DFT results

tetragonal AgLaOSe (P4/nmm) was studied in vdW-DF-C09, where its theoretical E_gap equals 1.35 eV.

Within HSE03, trigonal Cd3Ni2 (P-3m1) (lattice parameters set to Pd2Cd3 values) is found to have a theoretical E_gap of 0.00 eV.

tetragonal Al2GaCuCa (I4mm) was studied in HSE06, where its theoretical E_gap equals 0.00 eV.

monoclinic SnO2 (C2/m) was studied in HSE06, where its theoretical E_gap equals 2.96 eV. Measurements on SnO2 (rutile, P42/mnm) find a band gap of 3.6 eV (single crystal).

Within r2SCAN, tetragonal AlIn2La (P4/mmm) is found to have a theoretical E_gap of 0.00 eV.

VBiO5 (C2/c) was studied in vdW-DF, where its theoretical E_gap equals 0.32 eV.

Within r2SCAN, cubic FeEu2H6 (Fm-3m) (remark: doubtful: the gap is so narrow that the bands may be crossed or inverted) is found to have a theoretical E_gap of 0.11 eV.

Within HSEsol, monoclinic K2AsBr5 (C2) (lattice parameters set to K2SbBr5 values) is found to have a theoretical E_gap of 2.98 eV.

Within HSE06, rhombohedral Zn3CdS4 (R3m) (at a pressure of 3 GPa) is found to have a theoretical E_gap of 2.80 eV. When Cd0.25Zn0.75S (alloy, P63mc) is measured, the band gap is 3.2 eV (film, optical absorption).

Within HSE06, rhombohedral Sr2SSe (R-3m) is found to have a theoretical E_gap of 3.20 eV.

Hf2GaO (R3m) was studied in HISS, where its theoretical E_gap equals 0.00 eV.

Within HSE06, tetragonal In4GeS3 (I4/mmm) is found to have a theoretical E_gap of 0.00 eV.

TiNiGa (I4mm) was studied in r2SCAN+rVV10, where its theoretical E_gap equals 0.00 eV.

rhombohedral Mg5Cd2O7 (R3m) was studied in HSE06, where its theoretical E_gap equals 1.59 eV.

Ga2SnI6 (R3) was studied in HSE06+D3, where its theoretical E_gap equals 2.67 eV.

Within HSEsol+SOC, trigonal Ge2PtS2Te (P3m1) is found to have a theoretical E_gap of 0.00 eV.